When hafnium titanate (Pmmm, orthorhombic) (uniaxially strained by -1.5% along [010]) is calculated with PET-OMat-S (machine-learned potential), the energy relative to the unstrained cell is 3.256 meV/atom and the uniaxial stress, positive in tension is -5.986 GPa.
When ScNbSn4 (I422, tetragonal) (+1.5% biaxial strain parallel to (110), zero out-of-plane strain) is calculated with DFT-PBEsol, the density of states within about 0.2 eV of the Fermi level is 0.747 states/eV per atom, the energy relative to the unstrained cell is 5.014 meV/atom and the mean in-plane stress, positive in tension is 2.330 GPa.
When molybdenum phosphide (P63/mmc, hexagonal) is calculated with DFT-PBEsol, the lattice constant a is 3.204 Å, the lattice constant c is 12.74 Å, the density is 7.447 g/cm³, the mean distance to the nearest neighbour is 2.437 Å, the shortest distance from P to its first shell of neighbours is 2.433 Å and the longest distance from P to its first shell of neighbours is 2.448 Å. When MoP (hexagonal, P-6m2) is measured, the density is 7.34 g/cm³ (298 K).
We ran r2SCAN+SOC on ZrTiC2 (P4/mmm, tetragonal) and found that its density of states within about 0.2 eV of the Fermi level is 0.135 states/eV per atom.
When Ba2FeNbO6 (P4/mmm) (-1% biaxial strain in the (110) plane) is calculated with AM05 (remark: not the ground state), the volume is 13 Å³/atom.
We ran PET-OMat-S+D3(BJ) (machine-learned potential) on magnesium iodide (R-3m, rhombohedral) and found that its volume is 34 Å³/atom. Measurements on MgI2 (P-3m1) find a volume of 34.18 Å³/atom (150 K, diffraction).
We ran DFT-PBE on Hf9Re4Fe (P63/mmc) and found that its volume is 19 Å³/atom.
When Hf7V (P-6m2) is calculated with BLYP (remark: doubtful: it includes the strain energy of another functional's geometry), the formation energy is 0.1 eV/atom.
We ran DFT-PBE on AlBN2 (Cm) (-1% biaxial strain in the (001) plane) and found that its lattice constant a is 11.29 Å, its lattice constant b is 2.649 Å, its lattice constant c is 4.910 Å, its density is 3.143 g/cm³, its mean distance to the nearest neighbour is 1.588 Å and its shortest distance from Al to its first shell of neighbours is 1.866 Å.
When SrMn2O3 (Cmmm, orthorhombic) is calculated with revPBE, the computed band gap is 0.0 eV.
When Pb2SnSe3 (Pmmm, orthorhombic) (at p = 3 GPa) is calculated with DFT-PBEsol, the lattice constant a is 3.613 Å, the lattice constant b is 7.237 Å, the lattice constant c is 10.87 Å, the density is 9.002 g/cm³, the mean distance to the nearest neighbour is 3.111 Å and the shortest distance from Pb to its first shell of neighbours is 3.125 Å.
We ran DFT (r2SCAN) on InGaAl2O6 (R3, rhombohedral) and found that its volume is 10 Å³/atom.
We ran DFT-PBE on W3ReSe8 (P-6m2, hexagonal) (at p = 6 GPa) (remark: doubtful: the average over energy may be far from the value at the Fermi level itself, and can even change the other way) and found that its density of states within about 0.4 eV of the Fermi level is 0.236 states/eV per atom.
When SnCdO2 (P4mm, tetragonal) (using the SnZnO2 cell parameters) is calculated with HSE06@PBE, the computed smallest direct gap is 1.519 eV.
We ran DFT-PBEsol on ScGa2AlS6 (R3) and found that its elastic Debye temperature is 364.9 K.
When AgInPCl (P-6m2, hexagonal) (at p = 6 GPa) is calculated with WC, the density of states within about 0.2 eV of the Fermi level is 0.468 states/eV per atom and the mean Fermi velocity is 5.554 10⁵ m/s.
When WMoO6 (P4/mmm, tetragonal) is calculated with DFT (LDA) (remark: doubtful: it includes the strain energy of another functional's geometry), the formation energy is -2.3 eV/atom.
We ran PBE+D3(BJ) on Hf2S3Se (P3m1, trigonal) and found that its formation energy is -1.6 eV/atom.
We ran revTPSS on HfMoCSi (R3m, rhombohedral) and found that its formation energy is -0.5 eV/atom.
When Cd3SnSe3Te (P3m1, trigonal) is calculated with DFT (r2SCAN) (remark: without LO-TO splitting), the highest zone-center phonon frequency is 178 cm-1.
We ran WC on GaScO3 (R-3c, rhombohedral) and found that its elastic constant C33 is 183.3 GPa, its elastic constant C44 is 70.78 GPa, its Poisson's ratio (Hill average) is 0.302, its longitudinal speed of sound in a polycrystal is 7.430 km/s, its transverse speed of sound in a polycrystal is 3.956 km/s and its elastic Debye temperature is 582.8 K.
We ran DFT-PBEsol on TiTaW2Mo4 (R-3m, rhombohedral) ((0001)-plane biaxial strain: +0.5%) and found that its density of states within about 0.2 eV of the Fermi level is 0.618 states/eV per atom, its energy relative to the unstrained cell is 0.852 meV/atom and its mean in-plane stress, positive in tension is 1.848 GPa.
We ran PET-OMAD-S (machine-learned potential) on t-hafnium oxide (uniaxially strained by -1% along [001]) and found that its energy relative to the unstrained cell is 0.947 meV/atom and its uniaxial stress, positive in tension is -2.915 GPa.
When CuAgCr2Ti2S8 (Imm2) is calculated with DFT-PBEsol, the net magnetic moment is 0.4 μB/atom.
We ran GFN1-xTB (tight binding) on a 2D slab of germanium carbide (uniaxial Δa/a0 = +0.8%, with a the shortest lattice vector) and found that its lowest optical phonon at the zone centre (negative if imaginary) is 226.5 cm⁻¹.
When Al4S3Se3 (P2/m, monoclinic) (uniaxially strained by +1.5% along [100]) is calculated with TASK, the mean electron effective mass is 0.34 m_e.
When InGa2AlO6 (Cm) is calculated with PBE+D3, the mean electron effective mass is 0.23 m_e.
When defect chalcopyrite cadmium indium telluride (uniaxially strained by -0.8% along [001]) is calculated with DFT-PBE, the mean electron effective mass is 0.09 m_e. In the lab, unstrained CdIn2Te4 (I-4) shows an electron mass of 0.15 m_e (approximate, nearly independent of composition across the CdIn2Se4-CdIn2Te4 alloys, thermoelectric power).
We ran DFT-PBE on a 2D slab of Hf3SeS5 and found that its ionization energy is 6.1 eV.
We ran PET-MAD-S 1.6 (machine-learned potential) on TaTi3Zn2Si2 (Cmme, orthorhombic) and found that its volume is 15 Å³/atom.
We ran DFT (LDA) on Al3Ti2N3O4 (I-4m2, tetragonal) and found that its volume is 10 Å³/atom.
We ran DFT-PBE on Rh3AgB4 (Pmm2, orthorhombic) (uniaxially strained by +0.5% along [001]) and found that its longest distance from Ag to its first shell of neighbours is 2.392 Å.